How well do first-principles methods describe perovskite RbCuF3 (I4/mcm)?

Lattice constant c: calculated: DFT-r2SCAN 7.908 Å | measured: 7.894 Å (tetragonal distorted perovskite); 7.912 Å
Lattice constant a: calculated: DFT-r2SCAN 5.936 Å | measured: 6.001 Å (tetragonal distorted perovskite); 6.023 Å (cell quoted from ICSD entry 69656)